Calculated properties

Calculations on AgCrS2 (space group R3m) (-1% biaxial strain in the (0001) plane) with HSEsol yield a net moment of 0.75 μB per atom. Calculations on tetragonal cadmium tin telluride Cd₃SnTe₄ (space group I4/mmm, no. 139) with PBE yield a density of states within about 0.4 eV of the Fermi level of 0.253 states/eV per atom. With WC, we obtain for BaCrSb2 (space group I4/mmm) (at 4.5 GPa) a density of states within about 0.2 eV of the Fermi level of 0.671 states/eV per atom and a largest spin moment on one atom of 3.309 μB. With PBEsol, we obtain for orthorhombic Nb₂CN (space group Pmmn, no. 59) a lattice constant a of 3.126 Å, a lattice constant b of 4.397 Å, a lattice constant c of 6.275 Å, a density of 8.157 g/cm³, a mean distance to the nearest neighbour of 2.182 Å and a shortest distance from Nb to its first shell of neighbours of 2.176 Å. Calculations on tetragonal lead strontium hafnium oxide PbSrHf₂O₆ (space group P4/mmm, no. 123) with SevenNet-l3i5+D3(BJ) (machine-learned potential) yield an energy of formation of -3.03 eV per atom. Calculations on MgZnO2 (space group P3m1) (+1% biaxial strain in the (0001) plane) with PBE yield a lowest optical phonon at the zone centre (negative if imaginary) of 131.7 cm⁻¹, a mean electronic relative permittivity of 3.793 and a long-wavelength refractive index (mean over directions) of 1.948. Calculations on monoclinic hafnium zirconium titanium oxide HfZrTi₂O₈ (space group C2/m, no. 12) (-0.5% (100) biaxial strain) with r2SCAN yield a lattice constant a of 9.491 Å, a lattice constant b of 6.192 Å, a lattice constant c of 4.694 Å, a density of 5.941 g/cm³, a mean distance to the nearest neighbour of 1.988 Å and a shortest distance from Hf to its first shell of neighbours of 2.050 Å. With MACE-MPA-0 (machine-learned potential), we obtain for monoclinic intermetallic PtCu₃ (space group C2/m, no. 12) (-1.5% (100) biaxial strain) a volume of 12.8 Å³ per atom. With rev-vdW-DF2, we obtain for hexagonal tungsten rhenium telluride WReTe₄ (space group P6̄m2, no. 187) a density of states within about 0.2 eV of the Fermi level of 0.587 states/eV per atom. When unstrained MoP (P-6m2) is measured, the volume is 14.35 Å³/atom (diffraction). With vdW-DF-cx, we obtain for hexagonal molybdenum phosphide (-3% (101̄0) biaxial strain) a volume of 13.9 Å³ per atom. With LDA, we obtain for monoclinic GeSi₂O₆ (space group C2, no. 5) a volume of 11.8 Å³ per atom. With PBEsol, we obtain for orthorhombic ZnGeCS (space group Pmm2, no. 25) (remark: doubtful: the gap is so narrow that the bands may be inverted) a mean electron mass of 0.26 electron masses. Calculations on trigonal scandium gallium nitride Sc₂GaN₃ (space group P3̄m1, no. 164) with PBEsol yield a volume of 10.6 Å³ per atom. Experiment gives AgCuSe (Pmmn) a volume of 17.57 Å³/atom (diffraction). Calculations on orthorhombic copper silver selenide (AgCuSe) (space group Cmcm, no. 63) with PBEsol yield a volume of 19.2 Å³ per atom. With HSE06@PBE, we obtain for trigonal gallium aluminum antimonide Ga₂AlSb₃ (space group P3m1, no. 156) a calculated smallest direct gap of 0.894 eV. With PBEsol, we obtain for orthorhombic-I HfO2 (space group Pbca) (+1.6% biaxial strain in the (001) plane, other dimensions held) an energy relative to the unstrained cell of 9.276 meV/atom and a mean in-plane stress, positive in tension of 8.381 GPa. Calculations on monoclinic hafnium platinum sulfide HfPtS₄ (space group P2/m, no. 10) with PBE+D3(BJ) yield a mean electron mass of 0.43 electron masses. Measurements on Ba2CaWO6 (I4/m) find a volume of 14.76 Å³/atom (diffraction). Calculations on Ba2CaWO6 (space group I4/m) with r2SCAN yield a volume of 14.9 Å³ per atom. Calculations on tetragonal Li₂MgSb₂O₇ (space group I4/mmm, no. 139) with SevenNet-l3i5+D3(BJ) (machine-learned potential) yield an elastic constant C44 of 52.85 GPa, a Poisson's ratio (Hill average) of 0.241, a longitudinal speed of sound in a polycrystal of 6.537 km/s, a transverse speed of sound in a polycrystal of 3.820 km/s and an elastic Debye temperature of 559.3 K. Calculations on PbMgSeTe (space group P3m1) with WC yield a hole mass (harmonic mean over directions) of 0.444 m_e. With EAM (force field), we obtain for orthorhombic intermetallic WMo (space group Cmmm, no. 65) (-2% (100) biaxial strain) a volume of 15.5 Å³ per atom. Calculations on cubic intermetallic Li₂RhAl (space group F4̄3m, no. 216) (uniaxial [110] strain of +2.4%) with MACE-MPA-0 (machine-learned potential) yield an energy relative to the unstrained cell of 2.766 meV/atom and a uniaxial stress, positive in tension of 2.754 GPa. Calculations on SiO2 (space group P6222) with RPBE (remark: doubtful: it includes the strain energy of another functional's geometry) yield an energy relative to the rutile structure of -211.5 meV/atom. With r2SCAN, we obtain for WSi3O8 (space group C2/m) (remark: doubtful: it includes the strain energy of another functional's geometry) an energy of formation of -2.49 eV per atom.